Simulation summary

When monoclinic ordered InP₀.₃₇₅As₀.₆₂₅ (Pm) (Pm ordering, 33% unlike pairs) is calculated with DFT (r2SCAN), the average volume per atom is 27.4 Å^3/atom.
When AuIn (P4/mmm) (started as Cmmm) is calculated with DFT (PBE), the average volume per atom is 21.3 Å^3/atom.
When orthorhombic LiZrNbCo (Pmm2) is calculated with DFT (PBE), the average volume per atom is 15.9 Å^3/atom.
When trigonal PbCdTe₂ (P3m1) is calculated with DFT (PBEsol), the average volume per atom is 40.1 Å^3/atom.
When wurtzite AlN (P63mc) (+1% biaxial strain in the (0001) plane) is calculated with DFT (PBE), the average volume per atom is 10.8 Å^3/atom. As measured, unstrained AlN (P63mc) has a volume of 10.43 Å³/atom (diffraction).
We ran DFT (PBEsol) on rhombohedral In₄GaAl₂P₇ (R3m) and found that its average volume per atom is 23.1 Å^3/atom.
We ran PBE+D3 on Cu4NH (P-43m) and found that its average volume per atom is 10.8 Å^3/atom.
When hexagonal Sc₂AlP₃ (P6̄m2) (under 5 GPa) is calculated with DFT (PBEsol), the average volume per atom is 17.0 Å^3/atom.